DFT results

We ran r2SCAN+rVV10 on VCr2CoAs3 in C2/m and found that its highest magnetic moment on any atom is 3.42 μB, its net magnetization is 0.44 T, its unsigned degree of spin polarisation at EF is 83 % and its energy gain of the FM state over the most stable alternative spin configuration is -19 meV per magnetic atom.
We ran r2SCAN+rVV10 on Al2TiS4 in P4_122 and found that its highest magnetic moment on any atom is 1.27 μB, its net magnetization is 0.00 T and its energy gain of the FM state over the most stable alternative spin configuration is -25 meV per magnetic atom.
When FeSiO3 in C2/c is calculated with r2SCAN+U, the highest magnetic moment on any atom is 3.51 μB, the net magnetization is 0.00 T and the energy gain of the FM state over the most stable alternative spin configuration is -1 meV per magnetic atom.
We ran r²SCAN on Fe13Co2Rh5 in I4/mmm and found that its highest magnetic moment on any atom is 3.20 μB, its net magnetization is 2.17 T, its unsigned degree of spin polarisation at EF is 17 % and its energy gain of the FM state over the most stable alternative spin configuration is 88 meV per magnetic atom.
When Fe2Ga2Ge3 in C222 is calculated with r²SCAN (remark: the magnetic order is undecided), the highest magnetic moment on any atom is 2.79 μB, the net magnetization is 0.48 T, the unsigned degree of spin polarisation at EF is 33 % and the energy gain of the FM state over the most stable alternative spin configuration is 0.0 meV per magnetic atom.
When Cr2GeO5 in P-1 is calculated with r²SCAN, the highest magnetic moment on any atom is 2.39 μB, the net magnetization is 0.00 T and the energy gain of the FM state over the most stable alternative spin configuration is -39.5 meV per magnetic atom.
We ran r2SCAN+U on Tm2Cr2O7 in Cm (remark: 4f moments left out) and found that its highest magnetic moment on any atom is 1.54 μB, its net magnetization is 0.00 T and its energy gain of the FM state over the most stable alternative spin configuration is -25 meV per magnetic atom.
When CaTiRhAgBi3 in P3m1 is calculated with r²SCAN (remark: the magnetic order is undecided), the highest magnetic moment on any atom is 0.37 μB, the net magnetization is 0.00 T, the unsigned degree of spin polarisation at EF is 0.00 % and the energy gain of the FM state over the most stable alternative spin configuration is -1 meV per magnetic atom.
When FePb2Sb in C2/m is calculated with r2SCAN+rVV10 (remark: the magnetic order is undecided), the highest magnetic moment on any atom is 2.90 μB, the net magnetization is 0.29 T, the unsigned degree of spin polarisation at EF is 17 % and the energy gain of the FM state over the most stable alternative spin configuration is 0.0 meV per magnetic atom.
When BaTa5Ni3 in C2/m is calculated with r²SCAN, the highest magnetic moment on any atom is 0.05 μB, the net magnetization is 0.00 T and the unsigned degree of spin polarisation at EF is 1 %.
We ran r2SCAN+U on Mn2FeMoO6 in R3 (remark: the magnetic order is undecided) and found that its highest magnetic moment on any atom is 4.09 μB, its net magnetization is 0.63 T and its energy gain of the FM state over the most stable alternative spin configuration is -94 meV per magnetic atom. When it is measured, the ordered moment is 4 μB (for Mn, 10 K, powder neutron diffraction).
We ran r2SCAN+U on CuCo2O4 in I41/amd and found that its highest magnetic moment on any atom is 0.67 μB, its net magnetization is 0.00 T and its energy gain of the FM state over the most stable alternative spin configuration is -17 meV per magnetic atom.
We ran r²SCAN on TiGaSn in Pmmm (remark: the magnetic order is undecided) and found that its highest magnetic moment on any atom is 0.42 μB, its net magnetization is 0.00 T, its unsigned degree of spin polarisation at EF is 0.00 % and its energy gain of the FM state over the most stable alternative spin configuration is -1 meV per magnetic atom.
When K2Fe2Si2O7(O2) in P-1 is calculated with r²SCAN, the highest magnetic moment on any atom is 3.64 μB, the net magnetization is 0.00 T and the energy gain of the FM state over the most stable alternative spin configuration is -46 meV per magnetic atom.
We ran r2SCAN+rVV10 on MnTiTe2 in P-3m1 and found that its highest magnetic moment on any atom is 4.23 μB, its net magnetization is 0.00 T, its unsigned degree of spin polarisation at EF is 0.00 % and its energy gain of the FM state over the most stable alternative spin configuration is -30 meV per magnetic atom.
When YMnNiSi2 in P4/nmm is calculated with r²SCAN, the highest magnetic moment on any atom is 3.33 μB, the net magnetization is 0.00 T, the unsigned degree of spin polarisation at EF is 0.00 % and the energy gain of the FM state over the most stable alternative spin configuration is -40 meV per magnetic atom.